Simulation summary

| Formula | Symmetry | Functional | Result | experimental value |
|---|---|---|---|---|
| Y2BiO2 | I4/mmm | r2SCAN meta-GGA | EFG Vzz (O) 1.08 ×10²¹ V/m²; EFG asymmetry parameter η at the O site 0.00; absolute value of the nuclear quadrupole coupling constant of oxygen 0.670 MHz; maximum oxygen nuclear quadrupole resonance (NQR) frequency 0.201 MHz | - |
| Ca4FeN4 | Ibca | r2SCAN meta-GGA | maximum integrated spin magnetization within an atomic sphere 1.49 μ_B; mean spin-splitting energy over the uppermost 1 eV of the occupied bands 0.032 eV; average spin splitting in the lowest 1 eV of unoccupied states 0.047 eV; energy of the most stable non-altermagnetic spin configuration with respect to the most stable altermagnetic one -0.2 meV per magnetic atom | ordered moment = 1.92 μB (orthorhombic Ibca, for Fe, 1.5 K, neutron powder diffraction) |
| C14 YMg2 | P63/mmc | r2SCAN meta-GGA | 450 nm reflectance 54 %; 550 nm reflectance 46 %; 633 nm reflectance 49 %; 650 nm reflectance 52 % | - |
| Rh2In3 | Immm | r2SCAN meta-GGA | 450 nm reflectance 40 %; 550 nm reflectance 42 %; 633 nm reflectance 50 %; 650 nm reflectance 52 % | - |
| ScMoNi6 | Pmm2 | r2SCAN meta-GGA | bulk modulus 201 GPa | - |
| LaCuPb | P63/mmc | r2SCAN meta-GGA | lanthanum 5d occupation number per atom 2.0; occupied La 5d band center relative to the Fermi level -2.23 eV; lanthanum 4f occupation number per atom 0.2; occupied La 4f band center relative to the Fermi level -1.50 eV; copper 3d occupation number per atom 9.7; occupied Cu 3d band center relative to the Fermi level -3.04 eV | - |
| Ce3Br7Cl | P3m1 | r²SCAN+rVV10 | m(Ce) 1.28 μ_B | - |
| ScNbSnC | P63mc | r2SCAN meta-GGA | Sc 3d PDOS at EF (states/eV/Sc atom) 0.45; Nb 4d PDOS at EF (states/eV/Nb atom) 0.76; Sn 5s PDOS at EF (states/eV/Sn atom) 0.032; Sn 5p PDOS at EF (states/eV/Sn atom) 0.23; C 2p PDOS at EF (states/eV/C atom) 0.091 | - |